How well do first-principles methods describe galena (PbS) (Fm-3m)?

Volume. Calculations give 24.86 Å³/atom with DFT (LDA), 27.08 Å³/atom with DFT-PBE, 27.12 Å³/atom with SevenNet-l3i5 (machine-learned potential), 26.55 Å³/atom with PBE0, 28.04 Å³/atom with B3LYP, 28.37 Å³/atom with LAK, 27.28 Å³/atom with rVV10+SOC, 25.7 Å³/atom with DFT-PBEsol, 26.65 Å³/atom with DFT (r2SCAN), 26.61 Å³/atom with TPSS, 26.2 Å³/atom with r2SCAN+D3, 25.88 Å³/atom with AFQMC, 26.58 Å³/atom with hybrid DFT (HSE06) and 27.26 Å³/atom with MACE-MPA-0 (a learned potential that was trained on PBE), at its own relaxed structure and not DFT's. In the lab it is 25.86 Å³/atom (120 K, diffraction).

Electron mass. Calculations give 0.174 m_e with DFT (r2SCAN), 0.151 m_e with PW91, 0.164 m_e with optB88-vdW, 0.11 m_e with HSE06 + SOC, 0.206 m_e with TASK, 0.136 m_e with DFT-PBEsol, 0.146 m_e with AM05, 0.197 m_e with GLLB-SC, 0.153 m_e with DFT-PBE, 0.146 m_e with rev-vdW-DF2, 0.19 m_e with r2SCAN+rVV10, 0.145 m_e with vdW-DF-cx, 0.143 m_e with DFT (LDA) and 0.151 m_e with rVV10. Experiment gives 0.16 m_e (halite, density-of-states) and 0.1 m_e.

Electronic dielectric constant. Calculations give 13 with r2SCANh, 12.5 with PBE0, 14.2 with r2SCAN, on the r2SCAN+D4 structure, 16.6 with revPBE+D3, 14.4 with r2SCAN and r2SCAN+rVV10, 17.1 with PBE+D3, 14.3 with HSE06+D3, 13.1 with hybrid DFT (HSE06), 14.07 with r2SCAN, on the structure from HSE06, 15.8 with DFT-PBE, 13.7 with r2SCAN+rVV10 with independent particles and HSE06's gap, on the r2SCAN+rVV10 structure, 14 with DFT (r2SCAN), 14.36 with r2SCAN+rVV10 and r2SCAN and 11.8 with B3LYP. Measurements give 17 (infrared refractive index), 17.2 (NaCl type, 300 K) and 16.8 (rocksalt, 300 K).

Band gap. Calculations give 0.47 eV with DFT-PBE, 0.65 eV with r2SCAN+D4, 0.20 eV with r2SCAN, corrected for spin-orbit coupling, 0.71 eV with RPBE, 4.66 eV with LC-ωPBE, 0.77 eV with GW (G0W0 from LDA), 0.65 eV with HSEsol, 0.78 eV with G0W0 from PBE, on the r2SCAN+rVV10 structure, 0.70 eV with DFT (r2SCAN), 0.18 eV with DFT (LDA), 0.72 eV with GW (G0W0 from PBE), 0.76 eV with GW (G0W0 from PBEsol), 1.28 eV with B3LYP, on the r2SCAN+rVV10 structure and 0.64 eV with HSE06+D3. In the lab it is 0.41 eV (direct), 0.4 eV (galena) and 0.39 eV (300 K).

Shear modulus. Calculations give 32.3 GPa with PBE+D3, 31.87 GPa with vdW-DF-cx, 25 GPa with SevenNet-l3i5 (machine-learned potential), 25.23 GPa with MACE-MPA-0 (machine-learned potential), 30.32 GPa with DFT-PBE, 35.3 GPa with HSEsol, 32.28 GPa with DFT (r2SCAN), 30 GPa with revTPSS, 27.54 GPa with PET-MAD-S 1.6 (machine-learned potential), 33 GPa with r2SCAN+D4, 33.13 GPa with DFT-PBEsol, 32.87 GPa with hybrid DFT (HSE06), 32.1 GPa with revPBE+D3 and 32.76 GPa with SCAN. In the lab it is 32.6 GPa (galena, 293 K), 31.9 GPa (galena, 298 K, isotropic average), 27.9 GPa (isotropic average of measured elastic constants) and 34.3 GPa (isotropic-solid value).

Lattice constant a. Calculations give 5.969 Å with hybrid DFT (HSE06), 5.951 Å with r2SCAN+D4, 5.933 Å with PBE+D3, 5.902 Å with DFT-PBEsol, 5.966 Å with PBE0, 5.912 Å with OFR2, 5.871 Å with HSE06+D3, 5.975 Å with DFT (r2SCAN), 6.083 Å with RPBE, 5.94 Å with r2SCAN+D3, 6.03 Å with rVV10, 5.843 Å with DFT (LDA), 5.955 Å with SCAN and 6.007 Å with DFT-PBE. Experiment gives 5.94 Å (300 K) and 5.936 Å (galena).